DFT results

When CaBiF6 [R-3] is calculated with optPBE-vdW (remark: doubtful: the average over energy may be far from the value at the Fermi level itself, and can even change the other way), the density of states N(E) averaged over approximately EF ± 0.4 eV is 0.341 states/eV per atom.
When Nb3TaO8 [Pmmm] is calculated with DFT (PBEsol), the density of states N(E) averaged over approximately EF ± 0.4 eV is 0.452 states/eV per atom.
We ran DFT (PBEsol) on Sr3MnN3 [P63/m] (+1% biaxial strain in the (0001) plane, other dimensions held) and found that its density of states N(E) averaged over approximately EF ± 0.4 eV is 0.463 states/eV per atom, its max. atomic spin moment ms is 0.991 μ_B, its strain energy per atom is 1.315 meV atom⁻¹ and its mean biaxial stress (tension positive) is 1.123 GPa.
When Sc3Hf2ZrIr6 [Cmmm] is calculated with LDA+SOC, the density of states N(E) averaged over approximately EF ± 0.4 eV is 0.550 states/eV per atom.
We ran DFT (PBEsol) on Hf4FeZn3 [P4/mmm] (AFM, alternating (001) planes) and found that its density of states N(E) averaged over approximately EF ± 0.4 eV is 0.545 states/eV per atom, its max. atomic spin moment ms is 0.838 μ_B and its energy difference E − E(FM start) is 3.84 meV per Fe atom.
When Ti8AgPdZn2 [I4/mmm] (+0.5% [001] uniaxial strain) is calculated with r²SCAN+D3(BJ)-ATM, the density of states N(E) averaged over approximately EF ± 0.4 eV is 0.667 states/eV per atom, the strain energy per atom is 0.059 meV atom⁻¹ and the axial stress under uniaxial loading (tensile positive) is 0.296 GPa.
When AsSe [Cmc2_1] (at 4.5 GPa) is calculated with OFR2, the density of states N(E) averaged over approximately EF ± 0.4 eV is 0.359 states/eV per atom.
We ran DFT-LDA on Ag2BiAsSe4 [Imma] (at 3 GPa) and found that its density of states N(E) averaged over approximately EF ± 0.4 eV is 0.163 states/eV per atom.
We ran DFT (PBEsol) on Fe9Al2Ga [C2/m] (C2/m ordering) and found that its density of states N(E) averaged over approximately EF ± 0.4 eV is 1.029 states/eV per atom, its spin polarisation in the vicinity of the Fermi level is -20.41 %, its max. atomic spin moment ms is 2.378 μ_B and its energy relative to the Immm ordering is 0.063 meV atom⁻¹.
When ordered Hf0.5Zr0.5Sb0.5As0.5 [P6_3mc] is calculated with r2SCAN meta-GGA, the density of states N(E) averaged over approximately EF ± 0.4 eV is 0.287 states/eV per atom and the energy relative to the P-6m2 ordering is -1.009 meV atom⁻¹.
We ran DFT (PBEsol) on Sr3FeNb2O9 [P-3m1] and found that its density of states N(E) averaged over approximately EF ± 0.4 eV is 0.163 states/eV per atom, its spin polarisation in the vicinity of the Fermi level is -96.15 % and its max. atomic spin moment ms is 3.574 μ_B.
When ζ-MnZn13 is calculated with DFT (PBEsol), the density of states N(E) averaged over approximately EF ± 0.4 eV is 0.293 states/eV per atom, the spin polarisation in the vicinity of the Fermi level is -13.34 % and the max. atomic spin moment ms is 1.396 μ_B.
When Ba3ScAl2O9 [P-3m1] is calculated with DFT (PBEsol), the density of states N(E) averaged over approximately EF ± 0.4 eV is 0.841 states/eV per atom.
We ran r2SCAN meta-GGA on CuPbF6 [P3] and found that its density of states N(E) averaged over approximately EF ± 0.4 eV is 0.235 states/eV per atom, its spin polarisation in the vicinity of the Fermi level is -66.09 %, its max. atomic spin moment ms is 0.979 μ_B and its energy relative to the R-3 ordering is 20.03 meV atom⁻¹.
When La3Ni2O6 [I4/mmm] (at 4 GPa) is calculated with BEEF-vdW, the density of states N(E) averaged over approximately EF ± 0.4 eV is 0.429 states/eV per atom.
We ran r2SCAN meta-GGA on Mn5Ge2 [C2/c] and found that its density of states N(E) averaged over approximately EF ± 0.4 eV is 0.513 states/eV per atom, its spin polarisation in the vicinity of the Fermi level is -26.52 % and its max. atomic spin moment ms is 3.782 μ_B. As measured, Mn5Ge2 (κ) has an ordered moment of 2.02 μB (for Mn, second Mn sublattice).
When Cu3AsS3Se [Cm] is calculated with vdW-DF2, the density of states N(E) averaged over approximately EF ± 0.4 eV is 0.264 states/eV per atom.
We ran HSE06 hybrid DFT on AgSnBi [F-43m] (remark: doubtful: the k-mesh, or the interpolation on it, may be too coarse) and found that its density of states N(E) averaged over approximately EF ± 0.4 eV is 0.405 states/eV per atom.
When Ir2RhSe8 [P-1] is calculated with vdW-DF-C09, the density of states N(E) averaged over approximately EF ± 0.4 eV is 0.361 states/eV per atom.
When CoNiV4Se8 [P-1] (at 15 GPa) is calculated with r2SCAN meta-GGA, the density of states N(E) averaged over approximately EF ± 0.4 eV is 0.590 states/eV per atom.
We ran r2SCAN meta-GGA on C8H6N2O2Te4 [P-1] ((010) biaxial strain, ε = -1%) and found that its density of states N(E) averaged over approximately EF ± 0.4 eV is 0.086 states/eV per atom.
When LaY3Si4 [Cm] (Cm atomic arrangement with 44% mixed pairs) is calculated with r2SCAN meta-GGA, the density of states N(E) averaged over approximately EF ± 0.4 eV is 0.572 states/eV per atom and the E_rel (reference: Amm2 ordering, 39% unlike pairs) is -8.044 meV atom⁻¹.
When NaLiCuF6 [P312] is calculated with WC, the density of states N(E) averaged over approximately EF ± 0.4 eV is 0.359 states/eV per atom, the spin polarisation in the vicinity of the Fermi level is 73.74 % and the max. atomic spin moment ms is 0.466 μ_B.
We ran DFT (PBEsol) on MnPt3 [P4/mmm] and found that its density of states N(E) averaged over approximately EF ± 0.4 eV is 0.904 states/eV per atom and its max. atomic spin moment ms is 3.250 μ_B. When MnPt3 (Pm-3m) is measured, the ordered moment is 3.6 μB (for Mn).
We ran mBEEF on Ti2Pt8Zn3InGa2 [I4/mmm] and found that its density of states N(E) averaged over approximately EF ± 0.4 eV is 0.323 states/eV per atom.
When L10 PtCo is calculated with PBEsol+SOC (remark: not the ground state), the density of states N(E) averaged over approximately EF ± 0.4 eV is 1.584 states/eV per atom, the max. atomic spin moment ms is 1.464 μ_B and the maximum absolute m_orb over all atomic sites is 0.053 μ_B. Experimentally, it has an ordered moment of 1.7 μB (for Co, on a powder).
When Ga3B2SbN3As3 [P31m] (at 1.5 GPa) is calculated with DFT (PBEsol), the density of states N(E) averaged over approximately EF ± 0.4 eV is 0.203 states/eV per atom.
When LuPdAl [Pnma] (-3% [001] uniaxial strain) is calculated with r²SCAN+SOC, the density of states N(E) averaged over approximately EF ± 0.4 eV is 0.430 states/eV per atom.
We ran vdW-DF-cx on PtZr3Se6Te2 [P3m1] (at 4.5 GPa) and found that its density of states N(E) averaged over approximately EF ± 0.4 eV is 0.283 states/eV per atom.
When Zr8SiC3 [R-3m] (keeping the Ti8SiC3 lattice) is calculated with DFT (PBEsol), the density of states N(E) averaged over approximately EF ± 0.4 eV is 0.580 states/eV per atom.
When Ru5Pd2Si2Ge2 [P3m1] (on the lattice of Ru5Ni2Si2Ge2) is calculated with DFT (PBEsol), the density of states N(E) averaged over approximately EF ± 0.4 eV is 0.640 states/eV per atom.
When SrNiPt3S5O3 [Cm] is calculated with DFT (PBEsol), the density of states N(E) averaged over approximately EF ± 0.4 eV is 0.395 states/eV per atom, the spin polarisation in the vicinity of the Fermi level is 11.68 % and the max. atomic spin moment ms is 1.117 μ_B.